DFT results

1. rock-salt strontium telluride [No. 225], under 1 GPa pressure: DFT-HSE06 calculated direct gap Eg,dir 3.173 eV [experimental value: SrTe (Fm-3m) at ambient pressure: smallest direct gap 3.6 eV (optical spectroscopy)]
2. trigonal AlB2N2P [No. 156], biaxial ε∥ = -2%, (0001) plane: LAK calculated direct gap Eg,dir 2.044 eV
3. cubic lead chloride [No. 225]: GW (G0W0@PBEsol) calculated direct gap Eg,dir 5.117 eV [experimental value: PbCl2 (orthorhombic, Pnma): band gap 4.88 eV (298 K)]
4. rhombohedral YKS2 [No. 166], +1.5% biaxial strain in (0001), no Poisson relaxation: HSE06@PBE calculated direct gap Eg,dir 4.186 eV